Pd₄GeTi (P6̄m2) | SevenNet-l3i5 (machine-learned potential) | polycrystalline shear modulus in the Voigt-Reuss-Hill approximation 15.56 GPa | aggregate Young's modulus Y (VRH) 45.15 GPa | elastic constant C11 212.5 GPa | elastic constant C12 202.0 GPa | elastic constant C13 102.2 GPa | elastic constant C33 189.5 GPa
NbV₂C₂Sn (Imm2), under an applied pressure of 3 GPa | GGA-PBEsol | electronic density of states near the Fermi level (within about 0.2 eV) 0.865 states/eV per atom
Y₃ScP₄ (Pm3̄m) | r²SCAN | B0 92 GPa
CrN (P6₃mc) | GGA-PBE (remark: doubtful: it includes the strain energy of another functional's geometry) | heat of formation -0.57 eV/atom [observed: CrN (face centred cubic, Fm-3m): formation enthalpy = -125 kJ/mol]
ZrPtGe (F4̄3m) | GGA-PBE | heat of formation -1.01 eV/atom
PbGe2C (P-6m2) | PW91 | elastic constant C33 127.0 GPa | elastic constant C44 29.14 GPa
Ge₃C (P4̄m2) | MACE-MPA-0 (machine-learned potential) (remark: doubtful: it relaxed to a cell whose proportions differ from the given one's by over 8%) | lowest zone-centre optic mode frequency (negative when imaginary) 105.9 cm-1
C40 NbSi2 (P6222) | GGA-PBEsol | elastic constant C33 470.2 GPa | elastic constant C44 138.2 GPa | Voigt-Reuss-Hill Poisson ratio ν_VRH 0.187 | longitudinal sound velocity vl (polycrystalline) 8.201 km/s | S-wave velocity of the polycrystalline material 5.086 km/s | θD from elastic constants 686.7 K [observed: C33 = 468 GPa (single crystal, resonant ultrasound spectroscopy), C44 = 145.3 GPa (single crystal, resonant ultrasound spectroscopy), Poisson's ratio = 0.18 (295 K, resonant ultrasound), Debye temperature = 688 K (from elastic constants, resonant ultrasound)]